Simulation summary

We ran r2SCAN on NdP5 (P21/m) and found that its density is 3.84 g/cm³ and its energy above competing phases is -32 meV/atom.
We ran HSE06+D3 on YOCl (R-3m) and found that its volume is 19 Å³ per atom. Measurements on YOCl (P4/nmm) find a volume of 16.75 Å³/atom (diffraction).